Simulation summary

Na4OBr2(001) surface [I4/mmm], film thickness 21.8 Å / LDA / calculated direct band gap 2.117 eV
Al4P2AsSb(11-20) surface [R3m], film thickness 8.1 Å / PBE / calculated direct band gap 1.193 eV
Na4ZrCO6(100) surface [C2], film thickness 4.7 Å / HSE06@PBE / calculated direct band gap 4.177 eV
yttrium scandium indium nitride (Y3Sc2InN6), (010) film, film thickness ca. 7 Å, Miller indices {110} in the underlying tetragonal lattice, Al substitution at the outermost Y positions / HSE06 (remark: doubtful: the step to a band edge, which was taken from another method's bands, may not hold here) / calculated direct band gap 1.058 eV
indium gallium sulfide (InGaS2) [P63mc], sheet, 4L / r²SCAN+D3(BJ) / calculated direct band gap 1.095 eV
ZnSiPAs(11-20) surface [R3m], film thickness 5.8 Å / PBEsol (remark: doubtful: the gap is so narrow that the bands may be crossed or inverted) / calculated direct band gap 0.150 eV
Ge2Sc2S5 [P-3m1] / AM05 / calculated direct band gap 0.876 eV
BAs [P-6m2], sheet, 1 layer / HSE06@PBE / calculated direct band gap 1.186 eV [measured: bulk BAs (zinc blende, F-43m): smallest direct gap 4.12 eV (300 K, spectroscopic ellipsometry)]
Zn2SSe [P63mc], (10-10) surface, 3.4 Å film / HSE06@PBE / calculated direct band gap 3.344 eV
W2MoS3Se3 [Cm], sheet, 2L / HSE06@PBE / calculated direct band gap 2.132 eV
delta-gallium monoselenide [P63mc], sheet, 3L / PBE+D3(BJ) / calculated direct band gap 1.298 eV [measured: GaSe (P63mc): band gap 3.5 eV (film, 1 layer, 77 K, scanning tunnelling spectroscopy)]
GaBSb2(11-20) surface [R3m], film thickness 6.0 Å / r²SCAN (remark: doubtful: the gap is so narrow that the bands may be crossed or inverted) / calculated direct band gap 0.083 eV